Simulation summary

compound; space group; system; functional; remark; result; measured
tetragonal ordered GaP0.5As0.5; P4/mmm; -; HSE; -; "N(E) within ~0.2 eV of E_F 0.424 states/eV per atom; mean carrier speed at the Fermi energy 8.634 10⁵ m/s"; -
tetragonal MnCo2Ir2ZnGa2; P4mm; -; HSE; -; "N(E) within ~0.2 eV of E_F 0.291 states/eV per atom; degree of spin polarisation around E_F -24.64 %; highest spin magnetic moment among all atomic sites 3.974 μB"; -
trigonal Pu2O2S; P-3m1; uniaxial [0001] strain of +0.8%; r²SCAN; -; total magnetic moment per atom 2.00 μB per atom; -
monoclinic Ag2ZnSiSe2Te2; C2; -; GGA-PBEsol; doubtful: the gap is so narrow that the bands may be inverted; effective mass of electrons 0.06 m_0; -
tetragonal VW2; I4/mmm; cell parameters taken from VMn2; LDA+SOC; -; N(E) within ~0.2 eV of E_F 0.400 states/eV per atom; -
hexagonal PrNi5; P6/mmm; biaxially strained by +1.6% in the (0001) plane; PBEsol+SOC; -; calculated band-gap energy 0.00 eV; unstrained PrNi5 (hexagonal, P6/mmm): band gap = 0 eV (a metal, no gap)
URuGa5; P4/mmm; -; r²SCAN; not the ground state; total magnetic moment per atom 0.32 μB per atom; -
cubic NaMoF6; Fm-3m; -; GGA-PBEsol; -; "degree of spin polarisation around E_F 100 %; highest spin magnetic moment among all atomic sites 0.827 μB"; -
tetragonal CaHfN2; I41/amd; -; PET-MAD-S 1.6 (machine-learned potential); -; "stiffness matrix element C44 19.04 GPa; polycrystalline Poisson's ratio ν (Hill average) 0.329"; -
monoclinic In2SnSe3; P21/m; -; vdW-DF2; -; calculated band-gap energy 0.00 eV; -
anatase TiO2; -; -; GGA-PBEsol; -; "photon energy at which the absorption coefficient reaches 10 μm⁻¹ 3.065 eV; n at 589 nm 2.779; k at 589 nm 0.000; n at 193 nm 2.265"; refractive index = 2.55 (anatase, powder)
trigonal PdAu3Sb6; P3m1; -; MACE-MPA-0 (machine-learned potential); -; lowest zone-centre optic mode frequency (negative when imaginary) 12.41 cm^-1; -
orthorhombic CO2; Pbcn; -; vdW-DF3-opt2; without LO-TO splitting; highest phonon wavenumber at q = 0 (without LO–TO splitting) 2344 cm^-1; CO2 (alpha-CO2 (cubic), Pa-3): highest zone-centre phonon = 2344 cm⁻¹ (film, 65 K, infrared transmission spectroscopy)
rhombohedral AgInSn; R3m; -; PET-OMAD-S (machine-learned potential); doubtful: it relaxed to a cell whose proportions differ from the given one's by over 8%; lowest zone-centre optic mode frequency (negative when imaginary) 38.36 cm^-1; -
orthorhombic AlMo3; Immm; -; MACE-MPA-0 (machine-learned potential); -; "shear modulus (VRH average) 84.83 GPa; E_VRH 227.7 GPa; polycrystalline Poisson's ratio ν (Hill average) 0.342; aggregate compressional wave velocity V_P 6.461 km/s; polycrystalline transverse sound velocity 3.167 km/s; Θ_D (elastic) 425.1 K"; -
orthorhombic MgSc5Cu3Ni3; Imm2; -; PET-OMat-S (machine-learned potential); -; enthalpy of formation -0.36 eV atom⁻¹; -
Ca2CuFeO3Se; P4/nmm; -; PBEsol+DMFT; -; "largest long-lived d-shell local moment in the paramagnetic state 4.597 μB; largest instantaneous d-electron local moment 4.635 μB"; -
tetragonal W2IrPtNi2; P4mm; -; PET-OMat-S (machine-learned potential); -; lowest zone-centre optic mode frequency (negative when imaginary) 72.09 cm^-1; -
rhombohedral NiO; R3m; -; MVS; -; total magnetic moment per atom 1.00 μB per atom; -
cubic CsVN2; Fd-3m; -; SG4; -; incompressibility 112 GPa; -
monoclinic Cs2BaPb2Te4; C2/m; strained +3.6% in shear between [001] and [010]; GGA-PBEsol; -; effective mass of electrons 0.25 m_0; -
C3H5NSe2; P-1; -; rVV10; -; lowest zone-centre optic mode frequency (negative when imaginary) 35.49 cm^-1; -
RuVCoGa; F-43m; on the lattice of RuFeCoGa; r2SCAN-L; -; calculated band-gap energy 0.00 eV; -
CrRh2S4; Fd-3m; -; AM05+SOC; -; "N(E) within ~0.4 eV of E_F 0.637 states/eV per atom; highest spin magnetic moment among all atomic sites 3.182 μB; largest single-atom μ_orb (magnitude) 0.015 μB"; -